Formula, Space group, System, measured, Method, Remark, Result
trigonal ordered TiPtSe3.5Te0.5, "P3m1, trigonal", -, -, rev-vdW-DF2, -, mean atomic volume 22.3 Å3/atom
orthorhombic SNF3, "Pnma, orthorhombic", under an applied pressure of 6 GPa, -, DFT (LDA), -, mean atomic volume 10.8 Å3/atom
orthorhombic InBr, "Cmcm, orthorhombic", (010)-plane biaxial strain: -4.5%, -, DFT (LDA), -, strain energy 19.37 meV atom⁻¹; mean in-plane stress σ∥ (positive = tensile) -2.377 GPa
tetragonal Ca3YPt4, "I4/mmm, tetragonal", -, -, DFT-HSE06, -, elastic stiffness c33 111.9 GPa; elastic stiffness c44 34.87 GPa; Poisson's ratio from the Hill-averaged bulk and shear moduli 0.312; vL (polycrystal) 3.561 km/s; transverse acoustic velocity vT in polycrystalline form 1.860 km/s; Debye temperature ΘD from the average sound velocity 223.8 K
KInO2, R-3m, on the lattice of AgInO2, -, ωB97X, -, computed bandgap energy 6.94 eV
rhombohedral MgSn2Bi2, "R-3m, rhombohedral", -, -, PET-MAD-S 1.6 (machine-learned potential), -, Hill shear modulus 20.31 GPa; E_Hill 52.02 GPa; elastic stiffness c11 70.67 GPa; elastic stiffness c12 24.14 GPa; elastic stiffness c13 28.93 GPa; elastic stiffness c33 52.88 GPa
NiAg2Cu2Ir2, P1, P1 order with 46% unlike pairs, -, DFT-HSE06, doubtful: it includes the strain energy of another functional's geometry, energy relative to the Cm ordering with 82% unlike pairs -139.4 meV atom⁻¹
hexagonal SiHBr3, "P63, hexagonal", under an applied pressure of 2 GPa, -, rVV10, -, mean atomic volume 24.9 Å3/atom
triclinic C18H12ClN3O3, "P-1, triclinic", -, "volume 10.51 Å³/atom (293 K, diffraction)", SevenNet-0+D3(BJ) (machine-learned potential), -, mean atomic volume 9.8 Å3/atom
tetragonal SrZnO2, "P4/mmm, tetragonal", -, SrZnO2 (Pnma): volume 13.90 Å³/atom (diffraction), optB88-vdW, -, mean atomic volume 14.1 Å3/atom
chalcopyrite BeGeN2, -, -, -, DFT-r2SCAN, -, harmonic average of the effective mass of holes over crystal directions 0.524 m_e; Hill shear modulus 153.4 GPa; E_Hill 369.2 GPa; elastic stiffness c11 333.4 GPa; elastic stiffness c12 140.2 GPa
tetragonal Au4Si, "I4/m, tetragonal", -, -, DFT-HSE06, -, mean atomic volume 17.2 Å3/atom
hexagonal Zr3O, "P6322, hexagonal", (11-20)-plane biaxial strain: -1.5%, unstrained Zr3O (R-3c): volume 17.83 Å³/atom (diffraction), DFT-PBEsol, -, mean atomic volume 17.2 Å3/atom
NiTlS, C2/m, -, -, DFT-r2SCAN, -, "⟨dNN⟩ (S site, 3-fold coordination) 2.197 Å"
CH6N4O4, P21/c, at 4 GPa, -, r²SCAN+D4, doubtful, harmonic average of the effective mass of holes over crystal directions 2.029 m_e
monoclinic C, "C2/m, monoclinic", +1% axial strain in the [100] direction, "unstrained C (diamond, Fd-3m): electron mass 0.386 m_e (single crystal, conductivity, time-resolved cyclotron resonance)", SCC-DFTB (tight binding), -, conduction-band effective mass 0.84 m_e